DFT results

Q: What does r²SCAN give for Li3TiAg4 [P4/nmm]?
A: The average volume per atom is 16.5 Å³ per atom.

Q: What does G₀W₀@r2SCAN give for K₂Mo₃O₁₀ [C2/c]?
A: The theoretical E_g,dir − E_g (G0W0, no excitonic effects) is 0.00 eV.

Q: What does r2SCAN+rVV10 give for Nd₃CNCl₂ [Cm]?
A: The E_f is -1.66 eV atom⁻¹.

Task: estimate the PBE result for MnBi [P6₃/mmc].
Answer: average volume per atom 23.2 Å³ per atom
When it is measured, the volume is 24.50 Å³/atom (diffraction).

Q: What does r2SCAN+rVV10 give for Y₃Cu₃Sb₄ [I4̄3d]?
A: The calculated density is 7.26 g/cm3, the energy relative to competing phases is 1 meV atom⁻¹ and the atomisation energy per atom is 4.51 eV atom⁻¹.

Task: estimate the PBE result for NiTi3S6 [R-3].
Answer: compression modulus 72 GPa

Task: estimate the r²SCAN result for Mg₂NiH₄ [I4̄2m].
Answer: E_f -0.26 eV atom⁻¹

Task: estimate the r²SCAN result for BaInO₂Cl [P6₃/mmc].
Answer: calculated density 4.65 g/cm3 and atomisation energy per atom 4.29 eV atom⁻¹